MnGe4S5 in I4 by PET-OMat-S (machine-learned potential) (remark: not the ground state) -> elastic stiffness constant C44 2.72 GPa, Poisson's ratio (Voigt–Reuss–Hill average) 0.307, isotropic aggregate VP 3.540 km/s, S-wave velocity of the polycrystalline material 1.869 km/s, Debye characteristic temperature from elastic data 228.1 K
NaBa4Ta3O12 in Im-3m by PBEsol -> theoretical E_gap 3.03 eV
HfMnRhGe in F-43m, #216 by HSE06 -> ΔEf -0.33 eV atom⁻¹
SrMnNiGe2 in C2, #5 by PET-OMat-S (machine-learned potential) -> ΔEf -0.39 eV atom⁻¹
SrCa2MoN4 in Pmn2_1, #31 by N12 (remark: doubtful) -> hole effective mass (harmonic mean over directions) 1.774 mₑ
Co3Cu in P6_3/mmc, #194 by PBEsol -> mean atomic volume 10.6 Å^3/atom
Hf4Fe4Co2Rh2AlIn3 in Fmm2, #42 by PBEsol -> ΔEf -0.40 eV atom⁻¹
RuPtGe2Si2 in R-3m, #166 by HSE06 -> theoretical E_gap 0.00 eV
CaPb2 in R-3m, #166 by LAK -> theoretical E_gap 0.00 eV
LaGa2 in P6/mmm, #191, uniaxial strain ε = -1% along [1-100] by r²SCAN -> density of states within about 0.2 eV of the Fermi energy 0.463 states/eV per atom, average Fermi velocity 5.173 10⁵ m/s, ΔE vs. the undeformed cell 1.124 meV atom⁻¹, σ_uniaxial (tensile > 0) -1.552 GPa
Sc2SeTe2 in R-3m, #166 by optB88-vdW -> elastic stiffness constant C33 43.10 GPa, elastic stiffness constant C44 11.76 GPa, Poisson's ratio (Voigt–Reuss–Hill average) 0.242
InGaCdO4 in R3m, #160, cell parameters taken from InGaZnO4 by HSE03 -> theoretical direct gap Eg,dir 2.439 eV
C34H44 in P-1, #2, at 3 gigapascals by LDA -> theoretical E_gap 1.29 eV
N in Immm, #71, at 4.5 gigapascals by LDA -> hole effective mass (harmonic mean over directions) 2.804 mₑ
Zr6CuSn in Pm-3, #200, uniaxial strain ε = -1% along [111] by PBEsol -> mean atomic volume 20.3 Å^3/atom
Fe5Pt4Ni4 in I4/m, #87 by MACE-MPA-0 (machine-learned potential) -> ΔEf -0.13 eV atom⁻¹
tetragonal TiIr by r²SCAN -> density of states within about 0.2 eV of the Fermi energy 0.881 states/eV per atom, average Fermi velocity 4.498 10⁵ m/s
HfNiC2 in P4/nmm by PET-OMat-S (machine-learned potential) -> mean atomic volume 10.1 Å^3/atom
InBr2I in P6_3/mmc, #194 by PBEsol (remark: doubtful: it relaxed to a cell whose proportions differ from the given one's by over 8%) -> hole effective mass (harmonic mean over directions) 1.142 mₑ, elastic stiffness constant C11 8.40 GPa, elastic stiffness constant C12 7.92 GPa, elastic stiffness constant C13 16.45 GPa, elastic stiffness constant C33 36.04 GPa, elastic stiffness constant C44 -2.25 GPa
Nb2TaVGe2 in Immm, #71 by MACE-MPA-0 (machine-learned potential) (remark: without LO-TO splitting) -> highest phonon wavenumber at q = 0 (without LO–TO splitting) 273 1/cm
Ta4Cr3C7 in R3, #146, magnetic ordering: UUD by PBEsol -> mean atomic volume 10.0 Å^3/atom
C8H10ClNO in P-1 by DD-r2SCANH -> theoretical E_gap 5.50 eV
Cu2SnP2 in I-42d, #122 by HSE06 -> theoretical E_gap 0.00 eV
TlCuSe in P4/nmm, #129 by optB88-vdW (remark: doubtful: it relaxed to a cell whose proportions differ from the given one's by over 8%) -> ΔEf -0.22 eV atom⁻¹ [lab value: formation enthalpy -0.2811 eV/atom (298 K, EMF of cells with a Cu+ solid electrolyte)]